Calculated properties

Task: estimate the r²SCAN+U result for haydeeite (Cu3Mg(OH)6Cl2) (remark: the magnetic order is undecided).
Answer: net spin moment 0.17 Bohr magnetons per atom

Task: estimate the DFT-HSE06 result for CdInPSe (Pmn2_1, no. 31) (temperature: 300).
Answer: lattice contribution to the thermal conductivity at 300 K, maximum over all directions (Boltzmann transport, HSE06) 10.81 W m-1 K-1, average isotopically pure lattice thermal conductivity at 300 K (BTE, HSE06) 9.34 W m-1 K-1, fraction of the scattering of heat-carrying phonons arising from four-phonon (4ph) processes in an HSE06 Boltzmann transport calculation at 300 K 17.0 %, phonon MFP at 50% of cumulative κL at 300 K from the HSE06 Boltzmann transport equation 240.9 nm, BTE-calculated a-axis lattice thermal conductivity κL at T = 300 K at the HSE06 level 10.81 W m-1 K-1 and κL along b at 300 K (BTE, HSE06) 7.65 W m-1 K-1

Task: estimate the DFT-r2SCAN result for zinc tungsten oxide (P2/c, no. 13) (gap: HSE06, wavelength: 589, thickness: 500).
Answer: calculated EP at the smallest direct gap 0.41 eV

Q: What does DFT-r2SCAN give for full-Heusler Ni2HfSn?
A: The V/N is 15.1 A^3/atom.
Measurements on it find a volume of 15.19 Å³/atom (diffraction).